Calculated properties

Compound & Space group & Case & experiment & Functional & Remark & Result \\
\hline
ordered In0.5Ga0.5S & P6_3mc, no. 186 & - & - & rVV10 & - & lowest optical phonon at the zone centre (negative if imaginary) 20.70 cm⁻¹ \\
ZrRuSi & P-62m, no. 189 & - & - & PBEsol & - & density of states within about 0.2 eV of the Fermi level 0.439 states/eV per atom \\
CdInAlO4 & R3m, no. 160 & -1% uniaxial strain along [11-20] & - & PBEsol & - & energy relative to the unstrained cell 0.537 meV/atom; uniaxial stress, positive in tension -1.400 GPa \\
InAl2N3 & Cmc2_1, no. 36 & - & - & HSE06@PBE & - & theoretical band gap 3.47 eV \\
ZrSi3 & I4/mmm, no. 139 & - & - & PBEsol & doubtful & mean Fermi velocity 5.450 10⁵ m/s \\
Li2GeMoO6 & R-3, no. 148 & at 8 GPa & - & optB88-vdW & doubtful & mean electron mass 1.55 electron masses \\
SrGa3 & Pm-3m, no. 221 & - & - & MS2 & doubtful: it includes the strain energy of another functional's geometry & energy of formation -0.16 eV per atom \\
KO3Cl & Pnma, no. 62 & - & volume 17.35 Å³/atom (296 K, diffraction) & MACE-MPA-0 (machine-learned potential) & - & volume 19.2 Å³ per atom \\
AgIn2 & I4/mmm & at 1 GPa & AgIn2 (I4/mcm) at ambient pressure: volume 22.17 Å³/atom (diffraction) & SevenNet-0 (machine-learned potential) & - & volume 22.7 Å³ per atom \\
In2GaAl3N6 & Cm & - & - & PBEsol & - & lattice constant a 12.03 Å; lattice constant b 3.245 Å; lattice constant c 7.714 Å; density 5.298 g/cm³; mean distance to the nearest neighbour 1.944 Å; β of the conventional cell 104.8 ° \\
Be4CuAl & F-43m & -4.5% biaxial strain in the (110) plane & - & vdW-DF2 & - & theoretical band gap 0.00 eV \\
WVS2Se2 & P3m1, no. 156 & - & - & PET-OMat-S (machine-learned potential) & doubtful: it includes the strain energy of another functional's geometry & energy of formation -0.72 eV per atom \\
YGaAl6O12 & P1 & - & - & HSE03 & - & theoretical band gap 5.24 eV \\
KLaTi2O6 & Fm-3m, no. 225 & - & - & r2SCAN & - & mean electron mass 0.60 electron masses \\
Pb2BiNbO6 & Pmm2 & - & - & MACE-MPA-0 (machine-learned potential) & - & volume 18.0 Å³ per atom \\
SnGe3Si2N8 & Pm & - & - & MACE-MPA-0 (machine-learned potential) & - & elastic Debye temperature 537.2 K \\